YFe2Al (space group P63/mmc) | r2SCAN meta-GGA | largest local moment 2.53 μB | magnetic polarization J 0.00 T | Fermi-level spin polarization magnitude 0.00 % | ferromagnetic stabilization energy relative to the lowest competing magnetic order -25 meV per magnetic atom
chalcopyrite AuInTe2 (101) | r²SCAN+rVV10 (remark: perhaps lowered by a distortion) | surface energy per unit area 0.31 J m-2
PdPt4 intermetallic (space group No. 87) | r2SCAN meta-GGA | volume 15.2 Å3/atom
sodium cerium sulfide NaCeS2 (space group No. 166), (0001)-oriented surface | r2SCAN meta-GGA | valence band maximum below the vacuum level 1.92 eV
lithium niobium oxide Li7NbO6 (space group No. 146), (0001)-oriented surface | RPBE | energy of carbon adsorption with the revised Perdew–Burke–Ernzerhof (RPBE) functional 5.27 eV
bismuth indium tin selenide Bi3InSn2Se8 (space group No. 12) | r²SCAN+rVV10 | crystallographic density Dx 6.74 g/cm³ | energy relative to competing phases 8 meV atom⁻¹ | cohesion energy 3.24 eV/atom [experimental value: density = 6.954 g/cm³ (monoclinic, calculated from X-ray cell)]
A15 Nb3Si (space group No. 223) | DFT-LDA | volume 15.9 Å3/atom [experimental value: Nb3Si (Pm-3m): volume = 18.79 Å³/atom (diffraction)]
strontium indium nitride Sr19In8N7 (space group No. 225) | r²SCAN+rVV10 | crystallographic density Dx 4.73 g/cm³ | energy relative to competing phases -12 meV atom⁻¹ | cohesion energy 3.40 eV/atom | DOS at the Fermi level 0.19 per eV per atom
Bi7FeSb24Se48 (space group No. 8) | r²SCAN+rVV10 | crystallographic density Dx 6.04 g/cm³ | energy relative to competing phases 35 meV atom⁻¹ | cohesion energy 3.03 eV/atom | DOS at the Fermi level 0.00 per eV per atom
La3Co2TlSn6 intermetallic (space group No. 65) | r²SCAN+rVV10 (remark: the magnetic order is undecided) | net magnetic moment μ 0.13 μB/atom
silver magnesium aluminum sulfide AgMg2AlS4 (space group No. 31) | DD-r²SCANH with spin-orbit coupling | DD-r²SCANH direct–fundamental gap difference Eg,dir − Eg 0.10 eV
Ag2SnSe2S (space group No. 36) | r²SCANh | theoretical Eg 0.87 eV
ordered TiGe0.75Si0.25 (space group No. 11), interstitial hydrogen | r2SCAN meta-GGA | binding energy of a single interstitial H atom -0.25 eV | excess volume of the cell with one added H atom over the pristine cell 1.3 Å3 | net cell magnetic moment change ΔM for one added H atom 0.00 μB
Rh10GeAs4 (01-15) (space group No. 166) | r2SCAN meta-GGA | surface energy per unit area 1.57 J m-2
TmRhZn intermetallic (space group No. 62), (210)-oriented surface | the study of adsorption in BEEF-vdW (on RPBE's structures) | Bayesian error estimate σ for the adsorption energy of carbon (BEEF-vdW) 0.25 eV | BEEF-vdW ensemble standard deviation of the CH3 adsorption energy 0.12 eV | BEEF-vdW ensemble spread of the difference between the C* and CH3* binding energies 0.24 eV
Cu2InBSe4 (space group I-4) | the study of doping limits (r²SCAN, against HSE06's band edges) | n-type doping limit below the conduction band minimum 1.04 eV | p-type doping limit above the VBM -0.28 eV | max(n-type doping limit below CBM, p-type doping limit above VBM) 1.04 eV
anatase (TiO2) | r²SCAN+U | net magnetic moment μ 0.00 μB/atom
Zr3Cu4Si2 (space group P-62m) | r2SCAN meta-GGA | formation energy per atom -0.56 eV/atom
cesium copper hafnium selenide CsCuHfSe3 (space group No. 63) | an optimally tuned hybrid with spin-orbit coupling | theoretical Eg 1.45 eV [experimental value: band gap = 1.2 eV (powder, diffuse reflectance)]
yttrium selenide Y3Se4 (space group No. 139) | r2SCAN meta-GGA | net magnetic moment μ 0.00 μB/atom
Tb5Ag2Bi intermetallic (space group No. 140) | r2SCAN meta-GGA | modulus of elasticity in shear 22 GPa | Young's modulus of elasticity 60 GPa
SrPbCl2F2 (space group No. 99) | HSEsol | theoretical Eg 5.08 eV
potassium indium chromium oxide KInCr2O8 (space group No. 148) | HSE06 hybrid DFT | theoretical smallest valence-to-conduction band separation at the same k-point 4.10 eV
gadolinium yttrium oxide Gd3YO6 (space group No. 148) | HSE06 hybrid DFT | theoretical smallest valence-to-conduction band separation at the same k-point 5.55 eV
Sm2Pd5Cu5 intermetallic (space group No. 47), (101)-oriented surface | r2SCAN meta-GGA | work function Φ 3.87 eV
ordered Ge0.4375Si0.5625 (space group No. 1) | r2SCAN meta-GGA | theoretical Eg 0.74 eV
Sc2InSe (space group P63/mmc), (20-21) surface | r²SCAN+rVV10 | surface energy per unit area 1.02 J m-2
MgAgSb (space group F-43m) | r2SCAN meta-GGA | incompressibility 66 GPa
LiSiF5 (11-1) (space group No. 15) | r²SCAN+rVV10 | surface energy per unit area 0.32 J m-2
pyrochlore Bi2Ir2O7 | r2SCAN meta-GGA | incompressibility 205 GPa
erbium tungsten carbide ErWC2 (space group No. 62), (001)-oriented surface | r2SCAN meta-GGA | surface energy per unit area 2.06 J m-2
strontium tin tantalum oxide Sr7SnTa32O88 (space group No. 149), gap: HSE06 | the Bethe-Salpeter equation (on r²SCAN's bands) | BSE binding energy of the lowest singlet exciton 0.566 eV | singlet–triplet energy gap ΔEST 19.1 meV